First-principles data

Formula & Space group & Case & Theory & Remark & Result & experiment \\
\hline
Ti2InN MAX phase & - & at 9 GPa & PBEsol & - & change in volume -5.149 % & - \\
2H-aluminum nitride & - & - & r2SCAN & - & theoretical band gap 4.94 eV & band gap = 6.2 eV (wurtzite, 300 K, direct) \\
lead bismuth telluride (PbBi2Te4) & - & ultrathin sheet & LDA & without LO-TO splitting & highest zone-center phonon frequency 147 cm⁻¹ & - \\
Li2AsBiO6 & R3, #146 & - & PBEsol & - & volume 11.0 Å³ per atom & - \\
hafnium zirconium titanium oxide (HfZr2TiO8) & P-4m2, #115 & - & PBEsol & - & mean electron effective mass 1.24 electron masses & - \\
PtNi3Si4 & Pm & -1.2% biaxial strain in the (010) plane & PBE & - & lattice constant a 5.225 Å; lattice constant b 3.474 Å; lattice constant c 5.696 Å; density 7.766 g/cm³; mean distance to the nearest neighbour 2.316 Å; shortest distance from Ni to its first shell of neighbours 2.255 Å & - \\
copper zinc gallium sulfide (CuZn2GaS4) & I-42m, #121 & +1.5% uniaxial strain along [001] & PBEsol & - & energy relative to the unstrained cell 0.797 meV/atom; uniaxial stress, positive in tension 0.944 GPa & - \\
magnesium manganese oxide (Mg3MnO4) & C2/m, #12 & -0.75% uniaxial strain along [001] & PBEsol & - & lattice constant a 10.04 Å; lattice constant b 3.006 Å; lattice constant c 5.194 Å; density 4.129 g/cm³; mean distance to the nearest neighbour 2.105 Å; shortest distance from Mg to its first shell of neighbours 2.091 Å & - \\
hafnium tungsten vanadium silicide (HfW2VSi4) & Pm, #6 & - & LDA & - & density of states within about 0.4 eV of the Fermi level 0.640 states/eV per atom; spin polarisation near the Fermi level 3.29 %; largest spin moment on one atom 0.456 μB & - \\
strontium iron hafnium oxide (SrFe2HfO6) & Imm2, #44 & - & PBEsol & not the ground state & formation energy -2.22 eV per atom & - \\
LiCuHBr & R3m, #160 & - & PET-MAD-S 1.6 (machine-learned potential) & - & lowest optical phonon at the zone centre (negative if imaginary) 114.2 cm⁻¹ & - \\
lead bismuth tantalum oxide (Pb2BiTaO6) & P4/mmm, #123 & - & MACE-MPA-0 (machine-learned potential) & without LO-TO splitting & highest zone-center phonon frequency 759 cm⁻¹ & - \\
zinc indium scandium oxide (Zn3InScO6) & R3m, #160 & on the lattice of Zn3InGaO6 & SCAN & - & theoretical smallest direct gap 1.343 eV & - \\
BaTiO2S & Pm, #6 & -2.4% uniaxial strain along [010] & GW (G0W0@PBEsol) & - & theoretical band gap 3.41 eV & - \\
Pt3PdGeSi3 & Pm, #6 & - & r2SCAN & - & volume 15.4 Å³ per atom & - \\
lead metastannate & Pm-3m, #221 & on the lattice of PbTiO3 & PBEsol & - & theoretical band gap 2.81 eV & unstrained PbSnO3 (Fd-3m): band gap = 2.8 eV (powder, UV-vis diffuse reflectance) \\